DFT results

barium manganese tungstate (Ba2MnWO6) in I4/mmm, #139 by PET-OMat-S (machine-learned potential) (remark: not the ground state) -> atomic volume 14.5 A^3/atom
L10 AuCu in P4/mmm, +0.8% uniaxial strain along [110] by WC -> atomic volume 14.5 A^3/atom; vs measured: unstrained AuCu (P4/mmm): volume 14.39 Å³/atom (diffraction)
Cd5BeS5Se in Cm, #8 by DFT-PBEsol -> atomic volume 23.3 A^3/atom
CaLa2Zn6 in P6/mmm, -0.75% uniaxial strain along [0001] by PET-OMat-S (machine-learned potential) -> atomic volume 22.7 A^3/atom
Mg2Al2Se5 in P-3m1, at 3 GPa by rev-vdW-DF2 -> atomic volume 22.0 A^3/atom
InZrN2 in Imma by DFT-r2SCAN -> atomic volume 12.6 A^3/atom
Ba2Lu2O5 in Ima2, #46 by DFT-r2SCAN -> atomic volume 17.9 A^3/atom
Cd5HgSSe5 in P3m1, #156 by DFT (LDA) -> atomic volume 26.5 A^3/atom
Cd3HgTe4 in Fmm2, #42 by DFT-PBEsol -> atomic volume 34.3 A^3/atom
fluorite americium dioxide by DFT-PBEsol -> atomic volume 12.6 A^3/atom; vs measured: volume 12.95 Å³/atom (diffraction)
SrHfF6 in R-3, #148 by DFT-PBEsol -> atomic volume 21.2 A^3/atom; vs measured: SrHfF6 (P21/c): volume 15.94 Å³/atom (293 K, diffraction)
Ag9Cu3Sn4 in Pm, #6 by DFT-r2SCAN -> atomic volume 17.7 A^3/atom
Rh8Co in I4/mmm, #139, under 8 GPa pressure by DFT-PBEsol -> atomic volume 12.9 A^3/atom
In2ZrCl6 in P-31m, #162, under 3 GPa pressure by rev-vdW-DF2 -> atomic volume 27.1 A^3/atom
ZnCdSn4O6 in Pm, at 5 GPa by DFT-r2SCAN -> atomic volume 15.2 A^3/atom
SrB2PbO6 in R-3, #148, under biaxial strain of +1.5% in the (0001) plane by DFT-PBEsol -> atomic volume 12.7 A^3/atom